At the DFT-PBEsol level, a neutral La vacancy in SrLaAg2Ge2 (P-3m1) (24-atom cell) shows an average outward relaxation of the first-neighbor shell around the defect of -0.034 angstrom and a largest displacement of a host atom of 0.518 angstrom.
At the r2SCAN+SOC level, the (101) face of tetragonal Mg4HfAg5 (P4/mmm) (d_slab = 12.5 Å) (remark: doubtful: it includes the strain energy of another functional's geometry) shows a surface energy of 1.23 J m-2.
At the DFT-r2SCAN level, monoclinic Zr6C5O (C2/m) shows a cell parameter a of 5.749 angstrom, a unit-cell edge length b of 9.958 angstrom and a c lattice constant of 5.749 angstrom.
According to WC, the (10-10) surface of Y2SnC (P63/mmc) (6.2 Å film) has a work function of 2.80 eV.
According to HISS, rhombohedral Ca4Ag2Ga (R-3m) has a theoretical band gap E_g of 0.00 eV.
According to OFR2, a Ga-on-Si substitution (GaSi) in ThSi2-type YSi2 (1 out of 36) has an average DOS within approximately ±0.4 eV of the Fermi level of 0.424 states/eV per atom.
According to DFT-HSE06, the (100) face of tetragonal ScCuOS (P4/nmm) (d_slab = 3.6 Å) has a theoretical minimum direct band gap of 2.481 eV.
According to DFT-HSE06, a neutral Sr-on-In antisite (SrIn) in monoclinic Sr6ZnIn (C2/m) (vs. pure elements, 32 atoms/cell) (remark: doubtful: it includes the strain energy of another functional's geometry) has a ΔE_f of 2.16 eV.
According to DFT-r2SCAN, trigonal AgAlS2 (P3m1) has a theoretical largest eigenvalue gap in the neighborhood of the Fermi level of 2.317 eV and a theoretical energy gap between occupied and unoccupied states of 2.317 eV. When AgAlS2 (I-42d) is measured, the band gap is 3.13 eV (single crystal, room-temperature gap).
According to rev-vdW-DF2, a neutral Zr vacancy in Hf6Zr2N (Fm-3m) (36-atom cell) has an average DOS within approximately ±0.4 eV of the Fermi level of 1.056 states/eV per atom.
At the DFT-HSE06 level, a neutral Ga-on-Rh antisite (GaRh) in rhombohedral Sc4RhZnGa2 (R-3m) (vs. pure elements, 32 atoms/cell) (remark: doubtful: it includes the strain energy of another functional's geometry) shows a ΔE_f of 0.95 eV.
According to DFT-r2SCAN, hexagonal Ag6InSn (P-6m2) has a cell parameter a of 5.971 angstrom and a c lattice constant of 4.816 angstrom.
According to DFT-HSE06, the (110) surface of TaAu2Cu (P4mm) (4.1 Å film) has a theoretical band gap E_g of 0.00 eV.
According to HISS, HfTa3C2As2 (P3m1) has an average DOS within approximately ±0.2 eV of the Fermi level of 0.202 states/eV per atom.
At the r2SCAN+D3(BJ)-ATM+SOC level, the (001) face of orthorhombic CsBF4 (Pnma) (d_slab = 11.5 Å) (remark: doubtful: it includes the strain energy of another functional's geometry) shows a surface energy of 0.16 J m-2.
According to SG4, a neutral Y vacancy (VY) (12-fold site) in monoclinic Y3Ru3Zn8 (C2/m) (supercell of 28 atoms) has an average DOS within approximately ±0.4 eV of the Fermi level of 0.642 states/eV per atom.
At the rev-vdW-DF2 level, orthorhombic Sr2HfS4 (Pbam) shows a hole effective mass (harmonic mean over directions) of 0.619 m_0.
At the r2SCAN+SOC level, tetragonal Np2Pt2In (P4/mbm) shows a magnetic moment per atom of 1.42 μ_B/atom.
At the DFT (LDA) level, the (110) face of orthorhombic Zr2Ni2In (Cmmm) (d_slab = 15.0 Å) shows an average DOS within approximately ±0.2 eV of the Fermi level of 0.875 states/eV per atom.
At the OFR2 level, cubic V4Co3Os (Im-3m) shows a magnetic moment per atom of 0.81 μ_B/atom.
At the HSE06+D3(BJ) level, a two-dimensional structure of monoclinic Nb2Sn3S7Se3 (Cm) (2 monolayers) (remark: doubtful: this k-mesh is coarse for a metal) shows a CBM depth below vacuum of 5.44 eV.
At the DFT-PBEsol level, an Al-on-Si substitution (AlSi) (site 4 of 5) in monoclinic ordered Sn0.1Si0.9 (Cm) (1 out of 45) shows a theoretical energy gap between occupied and unoccupied states of 0.000 eV.
At the HSEsol level, the (001) face of orthorhombic HfPd8Al2 (Immm) (d_slab = 18.2 Å) (remark: doubtful: it includes the strain energy of another functional's geometry) shows a surface energy of 1.71 J m-2.
At the SOGGA level, a Pb-on-Al substitution (PbAl) (site 3 of 4) in monoclinic ordered Ga0.375Al0.625As (Cm) (1 out of 20) shows a theoretical largest eigenvalue gap in the neighborhood of the Fermi level of 0.837 eV and a theoretical energy gap between occupied and unoccupied states of 0.000 eV.